| compound | symmetry | theory | remark | theoretical band-gap energy [eV] | observed |
|---|---|---|---|---|---|
| K2SnSb2Se6 | P-3 | hybrid DFT (HSE06) | - | 1.23 | - |
| AgMg2GaSe4 | Pmn2_1 | hybrid DFT (HSE06) | - | 2.55 | - |
| Cu16In7Al8BSe16S16 | P1 | r2SCANh | - | 1.75 | - |
| Zr3WN6 | Ibca | hybrid DFT (HSE06) | - | 1.52 | - |
| Ra3WN4 | Pbca | hybrid DFT (HSE06) | - | 2.60 | - |
| Cs24Cr7NbO28 | P1 | hybrid DFT (HSE06) | - | 2.53 | - |
| Ta4Ru | I4/m | DFT (r2SCAN) | - | 0.00 | - |
| NaTbZnSe3 | Cmcm | hybrid DFT (HSE06) | 4f levels left out | 2.90 | - |
| M-yttrium orthotantalate | C2/c | hybrid DFT (HSE06) | - | 5.75 | band gap 5.0 eV (transmittance) |
| Ba2Si5N8 | Pmn2_1 | hybrid DFT (HSE06) | - | 4.16 | optical gap 4.0 eV (reflection spectrum) |
| BaZn2P2 | Pnma | hybrid DFT (HSE06) | - | 0.94 | - |
| Dy3Cu6Sn5 | Immm | r2SCAN+rVV10 | 4f levels left out | 0.00 | - |
| CuGeAsS | R3m | hybrid DFT (HSE06) | - | 0.39 | - |
| Mg2CdO3 | P-3m1 | hybrid DFT (HSE06) | - | 3.69 | - |
| Bi14MoO24 | P1 | G0W0 with spin-orbit coupling | - | 3.80 | - |
| Zn2NI | Pnma | r2SCAN+rVV10 | - | 2.34 | - |